First-principles data

Formula  Symmetry  lab value  Theory  Calculated band gap [eV]
GaTaN2  R3m  -  HSE06 hybrid DFT  0.64
titanium dioxide  C2/m  TiO2 (anatase, I41/amd): band gap = 3.2 eV (bulk value)  r2SCAN meta-GGA  2.37
Hg2CdTe2S  Cmc21  -  HSE06 hybrid DFT  0.66
gadolinium molybdate  Ia-3d  -  HSE06 hybrid DFT  5.39
Be3SeS2  Pmc21  -  HSE06 hybrid DFT  3.83
HgBe3Te4  P-43m  -  r²SCANh  1.77
LiCuBeSnS4  I-4  -  HSE06 hybrid DFT  2.63
orthorhombic silver sulfate  Fddd  optical gap = 3.86 eV (at room temperature, by diffuse reflectance, on a polycrystalline sample)  G0W0 with spin-orbit coupling  3.63
Ti3Au4C2  P-3m1  -  r2SCAN meta-GGA  0.00
Sc4Ru2ZnGa  P4/mmm  -  r2SCAN meta-GGA  0.00
CsPt4Al4  I422  -  r2SCAN meta-GGA  0.00
silver metagermanate  P212121  Ag2GeO3 (phase not stated): band gap = 1.8 eV  HSE06 hybrid DFT  1.31
B2 ZrRu  Pm-3m  -  r2SCAN meta-GGA  0.00
KNaUSiO6  P42/m  -  HSE06 hybrid DFT  4.02
Lu2HfSnS6  Fdd2  -  HSE06 hybrid DFT  1.52
MnHfO3  R-3  -  HSE06 hybrid DFT  4.76
Zn11I2O18  P-3  -  HSE06 hybrid DFT  2.31
Cu17In9Ga9RhO36  P3m1  -  r²SCANh  0.84
Zr3SbO8  P1  -  G0W0 with spin-orbit coupling  3.58
CsZr14Ga4Si8Sb2  Immm  -  r2SCAN meta-GGA  0.00
Ba2SbF  R-3m  -  HSE06 hybrid DFT  1.47
W2Be3Si  Cmcm  -  r2SCAN meta-GGA  0.00
Mg2InN  Pmmn  -  r2SCAN meta-GGA  0.00
Ca2RuO6  P42/mnm  -  HSE06 hybrid DFT  1.19